Calculated properties

| compound | symmetry | case | functional | remark | result | experiment |
|---|---|---|---|---|---|---|
| LiTaO₃ | P4mm | - | PBEsol | - | average volume per atom 12.3 A^3/atom | LiTaO3 (R3c): volume 10.56 Å³/atom (diffraction) |
| Ga₂AlAs₂Sb | Imm2 | - | SevenNet-0 (machine-learned potential) | - | average volume per atom 25.7 A^3/atom | - |
| SnHf2SiO8 | P2 | - | PBE | - | ε(0) 21.4 | - |
| Li5Al4 | P-3m1 | (11-20) surface, 8.9 Å film | PBE | - | mean density of states in a window of roughly ±0.2 eV centred on E_F 0.338 states/eV per atom | - |
| SnMoSe₂S₂ | Pm | - | LDA (VWN) | - | calculated band-gap energy 0.00 eV | - |
| SnPbSSe | - | neutral antisite Pb on the Se sublattice in a sheet, 36-atom supercell, referenced to the pure elements | r2SCAN | doubtful: it includes the strain energy of another functional's geometry | formation energy 3.09 eV | - |
| Mg₂PCl | R3m | substitutional S impurity at the Cl site, +1.2% biaxial strain in the (0001) plane (indexed on the ordered cell), 1 in 7 | PET-OMat-S (machine-learned potential) | - | substitutional energy 0.49 eV | - |
| CuInO₂ | P3m1 | - | PBEsol | - | mean density of states in a window of roughly ±0.2 eV centred on E_F 0.428 states/eV per atom; average electron speed at the Fermi level 1.947 10⁵ m/s | - |